First-principles data

Compound & Space group & System & measured & Method & Remark & Result \\
\hline
ErLuH$_2$O$_2$ & P$\bar{4}$m2, no. 115 & - & - & DD-r²SCANH & 4f levels left out & computed E$_{gap}$ 5.81 eV \\
Pd3Pt5Se8 & P-4 & temperature: 300, grain: 50 & - & r²SCAN & - & highest principal lattice thermal conductivity (LTC) at 300 K from an r2SCAN phonon BTE calculation 12.59 W m-1 K-1; directionally averaged lattice thermal conductivity κ$_l$ at 300 K for a monoisotopic composition (Peierls–Boltzmann equation, r2SCAN) 12.29 W m-1 K-1; four-phonon contribution to the total scattering rate of heat-carrying phonons at 300 K (BTE, r2SCAN) 10.6 %; phonon mean free path at 50% cumulative lattice thermal conductivity at 300 K (BTE, r2SCAN) 168.0 nm; lattice thermal conductivity along the a axis at 300 K from the Boltzmann transport equation with r2SCAN 12.59 W m-1 K-1; b-axis lattice thermal conductivity at 300 K from the Boltzmann transport equation with r2SCAN 12.59 W m-1 K-1 \\
CsAg$_3$Hg$_2$SnAs$_4$Te$_2$Se$_{10}$ & C2, no. 5 & - & - & r²SCAN+rVV10 & - & computed E$_{gap}$ 1.02 eV \\
Sc$_2$NbVIr$_4$Sb$_4$ & I$\bar{4}$, no. 82 & - & - & r²SCAN & - & computed minimum direct energy gap 0.95 eV \\
Li$_2$SiO$_3$ & C2/m, no. 12 & - & Li2SiO3 (Cmc21): volume = 9.83 Å³/atom (298 K, diffraction) & r²SCAN & - & volume per atom 7.5 Å³/atom \\
Zr$_6$CoSn$_2$ & P$\bar{6}$2m, no. 189 & - & - & r²SCAN & - & spin polarization of the current (negative for minority spin) 0.00 %; minimum plasma frequency over all directions 2.08 eV; maximum directional plasma frequency ω$_p$,max 5.81 eV; ρ × λ 13.1 10⁻¹⁶ Ω m²; ρ$_{0λ}$ along the optimal transport axis 5.8 10⁻¹⁶ Ω m²; resistivity scaling figure of merit ρ$_0$ × λ (worst axis) 35.1 10⁻¹⁶ Ω m² \\
alpha-Ga & - & - & density = 5.904 g/cm³ (orthorhombic), cohesive energy = 2.78 eV per atom (0 K) & r²SCAN & - & density 6.03 g/cm^3; energy relative to competing phases 0 meV atom⁻¹; atomisation energy per atom 2.84 eV/atom; density of states at the Fermi level 0.16 per eV per atom \\
LaSmTa$_2$O$_8$ & P2$_1$, no. 4 & - & - & r²SCAN & with a line 94% as strong at 367 cm⁻¹ & frequency of the most intense Raman mode in the 120–400 cm⁻¹ range 258 cm^-1 \\